DFT (r2SCAN) predicts that TiSi$_{2}$C$_{3}$ (space group P3m1) (-0.5% biaxial strain in the (10-10) plane) has a calculated energy gap of 1.49 eV. DFT-PBEsol predicts that ScAgZn$_{2}$ intermetallic (space group Fm-3m) has an E$_{form}$ of -0.31 eV atom⁻¹. optPBE-vdW gives Sb$_{2}$S$_{2}$Se (space group R-3m) (at 1.5 GPa) a calculated energy gap of 0.35 eV. Measurements on Sb2S2Se (alloy, Pnma) find a band gap of 1.42 eV (film, optical transmission). hybrid DFT (HSE06) gives PdPt$_{2}$In$_{3}$ intermetallic (space group P-3m1) a calculated energy gap of 0.00 eV. MACE-MPA-0 (machine-learned potential) gives ordered Sn$_{0.8}$Ge$_{0.2}$Se (space group R-3m) an atomic volume of 26.6 Å³ per atom. DFT (r2SCAN) predicts that Zr$_{3}$RuAl$_{3}$Sn$_{2}$ intermetallic (space group P-62m) has an atomic volume of 19.5 Å³ per atom. r2SCAN+D3(BJ)-ATM+SOC predicts that In4Al3Sb7 (space group R3m) has a calculated energy gap of 0.53 eV. r2SCAN+SOC gives W$_{5}$TiAl$_{2}$ intermetallic (space group P-4m2) an E$_{form}$ of -0.13 eV atom⁻¹. DFT-PBEsol gives TaPt (space group Cmcm) a minimum optical phonon frequency ω$_{min}$ at the Γ point (imaginary modes negative) of 88.48 cm⁻¹. DFT (r2SCAN) predicts that V$_{6}$ZnAu intermetallic (space group Pm-3) has a mean density of states in a window of roughly ±0.2 eV centred on E$_{F}$ of 1.112 states/eV per atom, a spin polarisation in the vicinity of the Fermi level of 29.12 % and a largest atomic spin magnetic moment of 0.439 Bohr magnetons. MS1 predicts that Zn5Se2Te3 (space group R3m) has a reciprocal of the direction-averaged inverse hole effective mass of 0.246 m_e. DFT-PBEsol gives GaB$_{3}$As$_{2}$BiSb (space group Cm) (remark: without LO-TO splitting) a top zone-centre optical mode of 625 cm⁻¹. HISS+SOC predicts that PbLaAgSeTe2 (space group Cmcm) has a calculated E$_{g}$ (direct) of 1.477 eV and a reciprocal of the direction-averaged inverse hole effective mass of 0.456 m_e. rVV10 predicts that TlTeH (space group P-1) has an atomic volume of 29.8 Å³ per atom. rMS-RPBEl gives Pt$_{3}$CuAl$_{2}$ intermetallic (space group P3m1) (+3.6% biaxial strain in the (0001) plane) a mean density of states in a window of roughly ±0.2 eV centred on E$_{F}$ of 0.512 states/eV per atom, a total energy per atom referenced to zero strain of 28.18 meV/atom and an average in-plane stress (tensile positive) of 8.112 GPa. DFT-PBEsol predicts that Cs2ZnCl4F (space group P4/mmm) has an atomic volume of 29.6 Å³ per atom.